Calculated properties

SbNbO₄ (C2/c) was studied in r2SCAN meta-GGA, where its V/N equals 13.1 Å³ per atom. As measured, SbNbO4 (Pna21) has a volume of 13.47 Å³/atom (diffraction). Within MACE-MPA-0 (machine-learned potential), CuCdBi (F4̄3m) is found to have a V/N of 23.4 Å³ per atom.